Simulation summary

Compound, Space group, Method, Remark, Average volume per atom [A^3/atom], experimental value
Pt2Mo-type VNi₂, -, MEAM (force field), doubtful: it relaxed to a cell whose proportions differ from the given one's by over 8%, 12.1, volume = 11.57 Å³/atom (diffraction)
anti-CdI2-type silver subfluoride, -, PBEsol, -, 14.4, volume = 14.56 Å³/atom (diffraction)
ordered NaTa₀.₅Nb₀.₅O₃, #5, MACE-MPA-0 (machine-learned potential), -, 14.1, -
Cl1 I5 Na6, #12, PBEsol, -, 30.9, -
scheelite-type lead tungstate, #88, PBE, -, 15.7, "volume = 14.87 Å³/atom (1 K, diffraction)"
β-Si3N4, P63/m, PET-MAD-S 1.6 (machine-learned potential), -, 10.4, "volume = 10.39 Å³/atom (150 K, diffraction)"
ordered ZnSe₀.₅Te₀.₅, #3, MACE-MPA-0 (machine-learned potential), -, 24.0, -
vanadium manganese cobalt antimonide V₂MnCoSb₂, #160, PBE, -, 16.4, -
YScO3, R3c, PBEsol, -, 12.7, -
ordered Sn₀.₂₅Si₀.₂₅Ge₀.₅, #8, PET-OMAD-S (machine-learned potential), -, 24.6, -
ordered HgTe₀.₂₅S₀.₇₅, #215, PET-OMat-S+D3(BJ) (machine-learned potential), -, 28.2, -
Ti-Nb-Co-Ru compound Ti₂Nb₂CoRu₃, #69, PBEsol, -, 14.6, -
CsKRb2Zr2F12, P3m1, PBEsol, -, 17.5, -
3C-silicon carbide, -, PET-MAD-S 1.6 (machine-learned potential), -, 10.3, volume = 10.35 Å³/atom (diffraction)
Ag (silver), #63, PBE, -, 17.9, Ag (Fm-3m): volume = 16.87 Å³/atom (diffraction)
Eu-Mg-Bi compound EuMg₂Bi₂, #164, PET-OMat-S (machine-learned potential), -, 31.9, "volume = 30.90 Å³/atom (173 K, diffraction)"
gallium aluminum arsenide Ga₂AlAs₃, #156, PBE, -, 23.8, -
ordered Hf₀.₅Zr₀.₅O₂, #7, PBEsol, -, 11.1, -
As4 Cd1 Se1 Tl4, #160, MACE-MPA-0+D3(BJ) (machine-learned potential), -, 29.8, -
alpha-tungsten trioxide, #129, PBEsol+U, -, 13.9, volume = 13.83 Å³/atom (diffraction)
wakefieldite (yttrium orthovanadate), -, PBEsol, -, 13.1, volume = 13.28 Å³/atom (diffraction)
bismuth manganese iron oxide Bi₂MnFeO₆, #146, PBEsol, -, 11.7, -
VN (vanadium nitride), #186, PET-OMat-S (machine-learned potential), -, 10.9, VN (Fm-3m): volume = 8.77 Å³/atom (diffraction)
InGaN2, P3m1, PBE, -, 13.9, -